Simulation summary

GGA-PBEsol run on Co2Pd3Si10 (I4/mmm), on the lattice of Co2Ni3Si10 finished: density of states within about 0.4 eV of the Fermi level = 0.151 states/eV per atom
GGA-PBEsol run on Sr₂BiTaO₆ (Pmm2), at 6 gigapascals finished: volume = 15.3 Å³/atom
PET-MAD-S 1.6 (machine-learned potential) run on Cs2AgBiSb2 (P-4m2) finished: shear modulus (Hill average) = 7.25 GPa, Young's modulus (Hill average) = 19.13 GPa, elastic constant C11 = 27.60 GPa, elastic constant C12 = 16.49 GPa, elastic constant C13 = 10.63 GPa, elastic constant C33 = 28.79 GPa
PBE+D3 run on SiO2 (P6222) finished: energy relative to the P3121 structure = 30.13 meV/atom
r²SCAN run on MoSeTe (R3m), -2.4% equibiaxial strain in (0001) finished: computed band gap = 0.78 eV
GGA-PBE run on molybdenum disulphide, two-dimensional crystal finished: computed band gap = 1.81 eV
GGA-PBEsol run on HfZrWMo₃ (R3m) finished: lattice constant a = 5.307 Å, lattice constant c = 13.10 Å, density = 11.55 g/cm³, mean distance to the nearest neighbour = 2.809 Å, shortest distance from Hf to its first shell of neighbours = 3.113 Å, longest distance from Hf to its first shell of neighbours = 3.274 Å
PET-OMAD-S (machine-learned potential) run on Ba₂SrTi₃O₉ (Amm2), +1.6% equibiaxial strain in (001) finished: energy relative to the unstrained cell = 6.458 meV/atom, mean in-plane stress, positive in tension = 5.049 GPa
LDA run on GeSi₇ (R3), -1.5% equibiaxial strain in (0001) finished: density of states within about 0.2 eV of the Fermi level = 0.133 states/eV per atom
GGA-PBE run on InAlS₃ (P6₃/mmc) finished: lattice constant a = 3.979 Å, lattice constant c = 15.39 Å, density = 3.745 g/cm³, mean distance to the nearest neighbour = 2.442 Å
PW91 run on CdZnS₂ (P4̄m2) finished: lowest optical phonon at the zone centre (negative if imaginary) = 69.73 cm⁻¹
HSE run on InGaPAs (P3m1) finished: computed smallest direct gap = 0.309 eV
HSE run on GeCrTe₃, two-dimensional crystal, in-plane ε_xx = ε_yy = +3.2% finished: net moment = 0.60 μB/atom
GGA-PBE run on La₃NbO₇ (Cmmm) finished: volume = 15.6 Å³/atom; vs expt.: La3NbO7 (Cmcm): volume 15.01 Å³/atom (diffraction)
MACE-MPA-0+D3(BJ) (machine-learned potential) run on wurtzite indium(III) arsenide finished: bulk modulus = 58 GPa; vs expt.: InAs (cubic, F-43m): bulk modulus 58 GPa
PBE+D3(BJ) run on GeSiO4 (P1), C2 order with 25% unlike pairs finished: volume = 15.5 Å³/atom